First-principles data

rutile SnO2 in P42/mnm was studied in PBE+D3, where its C33 equals 387 GPa, its C44 equals 87.4 GPa and its C66 equals 188 GPa. In experiments on it, the C33 is 449.6 GPa (cassiterite (rutile structure), 298 K), the C44 is 103.1 GPa (single crystal, 300 K) and the C66 is 207.4 GPa (cassiterite (rutile structure), 298 K). orthorhombic GeLi2O3 in Cmc2_1 was studied in HSEsol, where its C33 equals 138 GPa, its C44 equals 57.9 GPa and its C66 equals 38.2 GPa.